{"formula": "Ta₂SiP₃", "sg": "P-4m2, No. 115", "xc": "r²SCAN", "phonon-limited resistivity at 300 K [μΩ cm]": 31.6}
{"formula": "rock salt CsI", "xc": "r²SCAN", "bulk modulus [GPa]": 10, "measured": "CsI (B2 (CsCl-type), Pm-3m): bulk modulus = 11.9 GPa"}
{"formula": "Cr2Pt", "sg": "Fd-3m", "xc": "PET-OMat-S (machine-learned potential)", "bulk modulus [GPa]": 220}
{"formula": "MgZn₂Cl₆", "sg": "C2/m, No. 12", "case": "on the lattice of MgCd2Cl6", "xc": "RS-DDH", "calculated band gap [eV]": 6.79}
{"formula": "CdMg₄S₂Se₃", "sg": "R3m, No. 160", "xc": "r²SCAN+D3(BJ)-ATM", "hole mass (harmonic mean over directions) [m_e]": 0.647}
{"formula": "Cd₂GeSn₃Se₆", "sg": "C2/m, No. 12", "xc": "LDA", "remark": "doubtful: it includes the strain energy of another functional's geometry", "energy of mixing from CdSnSe2 and GeSnSe2 in the P4/mmm structure [meV/atom]": 7.206}
{"formula": "Fe8In", "sg": "I4/mmm", "xc": "PET-OMat-S (machine-learned potential)", "energy of formation [eV/atom]": 0.09}
{"formula": "VSnS₂Se₂", "sg": "P-3m1, No. 164", "case": "+2% biaxial strain in the (0001) plane", "xc": "rVV10", "net moment [μB/atom]": 0.18}
{"formula": "Al3B2As5", "sg": "Imm2", "case": "+3% biaxial strain in the (100) plane", "xc": "PET-MAD-S 1.6+D3(BJ) (machine-learned potential)", "lowest optical phonon at the zone centre (negative if imaginary) [cm⁻¹]": 86.72}
{"formula": "Li₂Ta₂SeS₃", "sg": "P3m1, No. 156", "case": "+0.75% uniaxial strain along [1-100]", "xc": "HISS", "calculated band gap [eV]": 1.18}
{"formula": "SrRhSn", "sg": "P4/nmm", "case": "+3% uniaxial strain along [110], other dimensions held", "xc": "MACE-MPA-0 (machine-learned potential)", "lowest optical phonon at the zone centre (negative if imaginary) [cm⁻¹]": 62.73}
{"formula": "Ni₂Sn₃", "sg": "P-3m1, No. 164", "case": "on the lattice of Ni2In3", "xc": "r²SCAN", "phonon-limited resistivity at 300 K [μΩ cm]": 39.5}
{"formula": "Tl₃H₂F", "sg": "Immm, No. 71", "case": "at 1.5 GPa", "xc": "r²SCAN", "density of states within about 0.2 eV of the Fermi level [states/eV per atom]": 0.094}
{"formula": "La4CuIn3", "sg": "Pmm2", "case": "-1% uniaxial strain along [010]", "xc": "r²SCAN", "lattice constant a [Å]": 4.610, "lattice constant b [Å]": 4.748, "lattice constant c [Å]": 11.32, "density [g/cm³]": 6.456, "mean distance to the nearest neighbour [Å]": 2.998, "shortest distance from La to its first shell of neighbours [Å]": 3.045}
{"formula": "B₃N₂P", "sg": "I-4m2, No. 119", "case": "at 9 GPa", "xc": "GFN1-xTB (tight binding)", "calculated smallest direct gap [eV]": 4.028}
{"formula": "NiAgIn₄", "sg": "P4/mmm, No. 123", "xc": "r²SCAN", "phonon-limited resistivity at 300 K [μΩ cm]": 7.7}
{"formula": "Be2PdO4", "sg": "Cmmm", "xc": "GGA-PBEsol", "energy of formation [eV/atom]": -1.36}
{"formula": "Nb₂S₅", "sg": "C2/c, No. 15", "xc": "vdW-DF3-opt2", "mean electron mass [m_e]": 0.22}
{"formula": "MgHg₂Zn₃S₆", "sg": "Cm, No. 8", "xc": "GGA-PBEsol", "volume [Å³/atom]": 21.6}
{"formula": "In₃N₂P", "sg": "P3m1, No. 156", "xc": "SevenNet-0 (machine-learned potential)", "volume [Å³/atom]": 19.1}
{"formula": "CdZnSSe", "sg": "Pm, No. 6", "xc": "HSE", "calculated band gap [eV]": 2.03, "measured": "Cd0.5Zn0.5S0.5Se0.5 (wurtzite, P63mc): band gap = 2.45 eV (film, 300 K, optical transmission)"}
{"formula": "ordered Ga₀.₈In₀.₂As", "sg": "I-4m2, No. 119", "xc": "EV93", "mean electron mass [m_e]": 0.05}
{"formula": "TaCo₃", "sg": "Pmmn, No. 59", "xc": "rMS-RPBEl", "net moment [μB/atom]": 0.78}
{"formula": "Hf2Si2TeSe", "sg": "P4mm", "xc": "GGA-PBEsol", "elastic constant C33 [GPa]": 70.56, "elastic constant C44 [GPa]": 68.40, "Poisson's ratio (Hill average)": 0.190, "longitudinal speed of sound in a polycrystal [km/s]": 4.338, "transverse speed of sound in a polycrystal [km/s]": 2.683, "elastic Debye temperature [K]": 328.4}